Simulation summary

TiTaMoIr (F-43m) by DFT (PBEsol) => volume 15.4 Å³/atom
Fr2Pd2Br3Cl3 (R-3m) by PBEsol+SOC (remark: doubtful: a missing or small moment may come from starting with too little spin, or none) => density of states within about 0.2 eV of the Fermi level 0.296 states/eV per atom
Hf2Zr2C3O (R-3m) by DFT (PBEsol) => density of states within about 0.2 eV of the Fermi level 0.299 states/eV per atom, shear modulus (Hill average) 158.9 GPa, Young's modulus (Hill average) 387.5 GPa, elastic constant C11 453.6 GPa, elastic constant C12 114.8 GPa, elastic constant C13 133.9 GPa
SrAgAs (Immm) by hybrid DFT (HSE06) => lowest optical phonon at the zone centre (negative if imaginary) 45.06 cm⁻¹
potassium lutetium sulfide (R-3m) by TASK => mean electron mass 0.54 m_e
As2S3 (P21/m), on the lattice of Sb2S3 by PBEsol+D3(BJ) => calculated band gap 0.47 eV; vs observed: unstrained As2S3 (monoclinic alpha (orpiment), P21/c): band gap = 2.7 eV (optical absorption)
Ta3Mo5 (Imm2) by optB88-vdW => density of states within about 0.2 eV of the Fermi level 0.496 states/eV per atom
ScCrO4 (I41/amd), started as Fddd by DFT-LDA (remark: doubtful: it includes the strain energy of another functional's geometry) => energy of formation -2.98 eV/atom
Mn3Pt5 (P2/m), +0.5% biaxial strain in the (001) plane by PET-OMat-S (machine-learned potential) => volume 15.2 Å³/atom
Ag2SrO2 (P-3m1) by BLYP (remark: without LO-TO splitting) => top optical phonon 342 cm-1
CePt2Zn3 (P6/mmm), -1% biaxial strain in the (0001) plane by DFT (r2SCAN) => net moment 0.15 μB/atom
USnO4 (I41/amd) by SevenNet-l3i5 (machine-learned potential) (remark: without LO-TO splitting) => top optical phonon 635 cm-1
HP2-silicon(IV) sulfide by DFT (r2SCAN) => lattice constant a 7.379 Å, lattice constant b 7.517 Å, lattice constant c 15.05 Å, density 2.249 g/cm³, mean distance to the nearest neighbour 2.136 Å, β of the conventional cell 102.0 °; vs observed: SiS2 (Ibam): density = 2020 kg/m³ (298 K)
VZnCd2Ga3 (C2/m) by vdW-DF2 => density of states within about 0.2 eV of the Fermi level 0.351 states/eV per atom
Cs2RhCl5 (P4/mmm) by SevenNet-0 (machine-learned potential) => shear modulus (Hill average) 5.56 GPa, Young's modulus (Hill average) 14.37 GPa, elastic constant C11 16.48 GPa, elastic constant C12 3.11 GPa, elastic constant C13 7.83 GPa, elastic constant C33 49.99 GPa
W5Ge3 (I4/mcm) by DFT (PBEsol) => density of states within about 0.4 eV of the Fermi level 0.619 states/eV per atom
Cu2ZnSiS2Se2 (Fmm2), at 12 GPa by MS2 => hole mass (harmonic mean over directions) 0.481 m_e
CrAl3 (I4/mmm), +1% uniaxial strain along [001] by hybrid DFT (HSE06) (remark: not the ground state) => net moment 0.68 μB/atom
Sc4GeTe3 (Pm-3m) by MACE-MPA-0 (machine-learned potential) => energy of formation -1.05 eV/atom
MnNi5Al (P4/mmm) by HSE12 (remark: not the ground state; doubtful: it relaxed to a cell whose proportions differ from the given one's by over 8%) => calculated band gap 0.00 eV
Ca2MnS3 (P-3m1), on the lattice of Ca2MgS3 by MACE-MPA-0 (machine-learned potential) => elastic constant C44 37.55 GPa, Poisson's ratio (Hill average) 0.267, longitudinal speed of sound in a polycrystal 6.123 km/s, transverse speed of sound in a polycrystal 3.454 km/s, elastic Debye temperature 411.7 K
In4Al3P4As3 (R3m), on the lattice of In4Al3P4Sb3 by hybrid DFT (HSE06) => calculated band gap 0.92 eV
Ba8Cd3Cu3Zn2 (P1) by DFT (r2SCAN) => density 5.026 g/cm³, mean distance to the nearest neighbour 2.957 Å, lattice constant a 6.979 Å, lattice constant b 6.996 Å, lattice constant c 12.78 Å, mean distance from the Cd site to its first shell of neighbours 2.793 Å
RhLi7 (Fm-3m) by DFT (r2SCAN) => density of states within about 0.2 eV of the Fermi level 0.375 states/eV per atom